DFT results

PBEsol run on In₃Ru (space group P4₂/mnm, No. 136), -1.5% (110) biaxial strain (remark: doubtful: the gap is so narrow that the bands may be crossed or inverted) finished: calculated VBM–CBM gap = 0.1 eV
r2SCAN run on Ir₃MoSi₅ (space group P3m1, No. 156) finished: calculated VBM–CBM gap = 0.0 eV
HSE06 run on Ni3Pt4Cu (space group P4/mmm), +3% uniaxial strain along [001], other dimensions held finished: calculated VBM–CBM gap = 0.0 eV
HSE03 run on ordered W₀.₇₅Mo₀.₂₅S₂ (space group P-6m2, No. 187) finished: calculated VBM–CBM gap = 1.3 eV; vs lab value: W0.75Mo0.25S2 (alloy, P63/mmc): band gap = 2.27 eV (1 layer, 300 K, scanning tunnelling spectroscopy)